{"formula": "Li3IrPd4Zn4In4", "sg": "Fm-3m, cubic", "xc": "rev-vdW-DF2", "computed band-gap energy [eV]": 0.0}
{"formula": "InAl2As3", "sg": "Pmn21, orthorhombic", "xc": "G0W0 with spin-orbit coupling", "computed band-gap energy [eV]": 1.2}
{"formula": "ScVO4", "sg": "Cmcm", "xc": "HSE", "computed band-gap energy [eV]": 4.6, "expt.": "ScVO4 (I41/amd): optical gap 3.49 eV (77 K, lowest band of the luminescence excitation spectrum)"}
{"formula": "Mg9W12(OH)2S24Br16", "sg": "P3, trigonal", "xc": "HSE", "computed band-gap energy [eV]": 2.1}
{"formula": "BiVWO7", "sg": "P-1, triclinic", "xc": "r2SCAN+rVV10", "computed band-gap energy [eV]": 2.3}
{"formula": "W4Mo5Se6S36", "sg": "P3, trigonal", "case": "start: r²SCAN", "xc": "GW (G0W0 from r2SCAN)", "computed band-gap energy [eV]": 2.5}
{"formula": "CaHf3O7", "sg": "R-3m, rhombohedral", "xc": "HSE", "computed band-gap energy [eV]": 4.7}
{"formula": "Zn9O8(OH)F", "sg": "P1, triclinic", "xc": "HSE06+D3", "computed band-gap energy [eV]": 2.5}